First-principles data

Task: estimate the DFT (LDA) result for MoVS4 (space group Pmma).
Answer: mean atomic volume 16 Å3/atom

Task: estimate the DFT-PBEsol result for tetragonal SnF2.
Answer: mean atomic volume 17 Å3/atom
In the lab, SnF2 (P212121) shows a volume of 18.11 Å³/atom (diffraction).

Q: What does SevenNet-0+D3(BJ) (machine-learned potential) give for LaYO2I2 (space group Imma)?
A: The mean atomic volume is 24 Å3/atom.

Task: estimate the DFT-PBEsol result for tetragonal PtGe4 (space group P4/nbm).
Answer: mean atomic volume 18 Å3/atom

Task: estimate the TPSS result for monoclinic Au3AgCu2Sn2 (space group Pm).
Answer: mean atomic volume 17 Å3/atom

Q: What does SevenNet-0 (machine-learned potential) give for trigonal TiSiC2 (space group P3m1)?
A: The mean atomic volume is 12 Å3/atom.

Task: estimate the MACE-MPA-0 (machine-learned potential) result for orthorhombic Ta2Mo3 (space group Fmmm).
Answer: mean atomic volume 17 Å3/atom

Q: What does PET-OMat-S (machine-learned potential) give for monoclinic BaSrSbVO6 (space group Pm) (remark: doubtful: it relaxed to a cell whose proportions differ from the given one's by over 8%)?
A: The mean atomic volume is 17 Å3/atom.

Q: What does vdW-DF-cx give for Li2BiSbO6 (space group R3)?
A: The mean atomic volume is 12 Å3/atom.

Task: estimate the PET-MAD-S 1.6+D3(BJ) (machine-learned potential) result for trigonal K2NaCl3 (space group P-3m1).
Answer: mean atomic volume 27 Å3/atom

Q: What does DFT-PBE give for monoclinic Al7P3As4 (space group C2)?
A: The mean atomic volume is 22 Å3/atom.

Task: estimate the MACE-MPA-0 (machine-learned potential) result for trigonal MnPdTe2 (space group P-3m1).
Answer: mean atomic volume 23 Å3/atom